Computed values

Task: estimate the r2SCAN meta-GGA result for a neutral missing Te atom in ordered ZnSe0.5Te0.5 in R3m (28-atom host supercell, chemical potentials taken from the elemental phases) (remark: doubtful: it includes the strain energy of another functional's geometry).
Answer: defect formation enthalpy ΔHf 2.76 eV

Q: What does PET-MAD-S 1.6+D3(BJ) (machine-learned potential) give for ordered BiSbS1.5Se1.5 in Pm?
A: The formation energy per atom is -0.40 eV per atom.

Q: What does DFT (PBEsol) give for a C-on-N substitution (next to 3 Sc and 3 Y) in In2Sc2YN5 in R-3m (with 20% carbon)?
A: The theoretical energy gap between occupied and unoccupied states is 0.000 eV.

Task: estimate the HSE06@PBE result for the (010) surface of Ga4InAlAs6 in Cm (12.2 Å thick film).
Answer: ionization potential 5.36 eV

Task: estimate the r2SCAN meta-GGA result for PbCdLa3Ca3 in R-3m.
Answer: K0 31 GPa

Task: estimate the DFT (PBEsol) result for the (100) surface of alpha-ZrSi in Pnma (10.4 Å thick film).
Answer: density of electronic states g(E) within roughly 0.2 eV on either side of the Fermi level 0.542 states/eV per atom

Q: What does PBE+D3(BJ) give for the (110) surface of CaO (13.7 Å thick film)?
A: The EA is 1.42 eV.
In the lab, CaO (Fm-3m) shows an electron affinity of 1 eV.

Q: What does HSE06 hybrid DFT give for the (11-20) surface of AlH3 in R-3c (4.4 Å thick film)?
A: The theoretical Eg^dir is 4.295 eV.
As measured, bulk AlH3 (R-3c) has an optical gap of 3.72 eV (powder, UV-vis diffuse reflectance absorption edge).

Task: estimate the AM05 result for the (001) surface of Ti2FeS4 in C2/m (10.1 Å thick film) (remark: doubtful: it includes the strain energy of another functional's geometry).
Answer: specific surface energy 1.64 J/m²

Q: What does DFT (PBE) give for C40 TaSi2 in P6222?
A: The density of electronic states g(E) within roughly 0.2 eV on either side of the Fermi level is 0.357 states/eV per atom.

Task: estimate the DFT (PBE) result for a neutral missing S atom (site 5 of 5) in a sheet of W3S5Se (supercell of 27 atoms) (remark: doubtful).
Answer: EA 4.12 eV

Q: What does r2SCAN meta-GGA give for the (010) surface of ordered Hf0.5Zr0.5O2 in P21/m (7.2 Å thick film)?
A: The EA is 2.18 eV.

Q: What does DFT-LDA give for MgAl in Pmma (remark: doubtful)?
A: The frequency of the highest optical mode at Γ in the computed cell is 320.5 cm-1.

Task: estimate the PET-OMat-S (machine-learned potential) result for Ir2Co3 in Immm.
Answer: modulus of rigidity (Hill average) 120.8 GPa, modulus of elasticity (Hill average) 301.8 GPa, Poisson's ratio (Voigt–Reuss–Hill average) 0.248, vL (polycrystal) 4.922 km/s, transverse acoustic velocity vT in polycrystalline form 2.848 km/s and θD^el 405.4 K

Task: estimate the optB88-vdW result for GeSb2Te4 in R3m.
Answer: formation energy per atom -0.12 eV per atom
Measurements on GeSb2Te4 (phase not stated) find a formation enthalpy of -92 kJ/mol, or -0.136 eV/atom.

Task: estimate the DFT (PBEsol) result for TiGe2O6 in C222.
Answer: atomic volume 17.7 Å3/atom